First-principles data

[HSEsol+SOC] monoclinic Au₂Ag₅ (No. 12): mean atomic volume = 16.8 Å³ per atom
[PET-OMAD-S (machine-learned potential)] HgPbS2 (P-4m2) (remark: without LO-TO splitting): highest-frequency Γ mode without LO–TO splitting = 247 cm-1
[HSE06] Re3Ru5 (P-6m2): D(E) averaged from about 0.2 eV below to about 0.2 eV above E_F = 0.550 states/eV per atom
[vdW-DF-C09] tetragonal ScNi₂Si₂ (No. 139): mean atomic volume = 13.7 Å³ per atom
[r²SCANh] trigonal SrCa₂As₂ (No. 164), +1.2% isotropic strain within the (0001) plane: calculated direct gap E_g,dir = 2.577 eV
[PET-OMAD-S (machine-learned potential)] monoclinic Na₂SnZrS₄ (No. 10), at the lattice parameters of Na₂SnZrSe₄: lowest zone-centre optic mode frequency (negative when imaginary) = 34.20 cm-1
[r²SCAN] triclinic CsYIn₂I₄Br₂ (No. 1): mean atomic volume = 46.7 Å³ per atom
[PET-MAD-S 1.6 (machine-learned potential)] SrMg2Se3 (Immm): lowest zone-centre optic mode frequency (negative when imaginary) = -69.68 cm-1
[PBEsol] tetragonal strontium orthogermanate (No. 139), +1.5% isotropic strain within the (001) plane: strain-induced change in total energy = 3.676 meV/atom, half-trace of the in-plane stress tensor (compression negative) = 3.177 GPa
[SCAN] trigonal Ba₂TiMnSe₆ (No. 164), biaxially strained by +2.25% in the (0001) plane, cell otherwise fixed (remark: not the ground state): calculated band-gap energy = 0.00 eV
[PBEsol] tetragonal MnNiCu₂ (No. 139): formation energy from the elements = 0.03 eV/atom
[vdW-DF-cx] Mo2TiS5Se (Cm), on the lattice of Hf2TiS5Se: calculated band-gap energy = 0.00 eV
[PBEsol] tetragonal AcSBr (No. 129), uniaxial [001] strain of +2.4%: mean atomic volume = 31.1 Å³ per atom
[WC] orthorhombic W₅Pt (No. 65): D(E) averaged from about 0.2 eV below to about 0.2 eV above E_F = 0.878 states/eV per atom
[r²SCAN] rhombohedral ordered Ba₀.₅Ca₀.₅S (No. 166), +1.6% isotropic strain within the (0001) plane (remark: without LO-TO splitting): highest-frequency Γ mode without LO–TO splitting = 242 cm-1
[PBEsol] cubic beryllium oxide (No. 216), -3% isotropic strain within the (001) plane (remark: without LO-TO splitting): highest-frequency Γ mode without LO–TO splitting = 763 cm-1; vs observed: unstrained BeO (bromellite, P63mc): highest zone-centre phonon = 1097 cm⁻¹ (Raman)
[PBEsol] hexagonal NbVP (No. 189): elastic stiffness constant C33 = 353.2 GPa, elastic stiffness constant C44 = 154.3 GPa, polycrystalline Poisson's ratio ν (Hill average) = 0.274, longitudinal sound speed in the polycrystalline material = 7.504 km s⁻¹, transverse elastic wave velocity in the polycrystal = 4.190 km s⁻¹, θ_D from elastic constants = 581.7 K
[HSE06] tetragonal MnIrCu₂ (No. 139): D(E) averaged from about 0.2 eV below to about 0.2 eV above E_F = 0.421 states/eV per atom, spin polarization near E_F = 2.81 %, largest atomic spin magnetic moment = 4.284 μ_B
[HSE06] YPd3Au2 (Cmmm): mean atomic volume = 18.8 Å³ per atom
[N12] trigonal MgCd₃Hg₂Se₆ (No. 156): lowest zone-centre optic mode frequency (negative when imaginary) = 19.02 cm-1
[PBEsol] MnInAl2 (I4/mmm): mean atomic volume = 15.6 Å³ per atom
[PBEsol] Cd4Cu4As3P (I4mm), on the lattice of Mg4Cu4As3P: D(E) averaged from about 0.4 eV below to about 0.4 eV above E_F = 0.259 states/eV per atom
[PBE0] Föppl-structure lithium peroxide, sheared by +3% between the [0001] and [112̄0] axes: calculated band-gap energy = 5.12 eV; vs observed: unstrained LiO (P63/mmc): optical gap = 3.0 eV (powder, 295 K, UV/Vis diffuse reflectance)
[PET-OMAD-S (machine-learned potential)] Y3Ag3ZrTe8 (R-3m): isotropic shear modulus μ (Hill approximation) = 15.03 GPa, Hill Young's modulus E_H = 40.75 GPa, elastic stiffness constant C11 = 76.68 GPa, elastic stiffness constant C12 = 27.07 GPa, elastic stiffness constant C13 = 37.84 GPa, elastic stiffness constant C33 = 64.57 GPa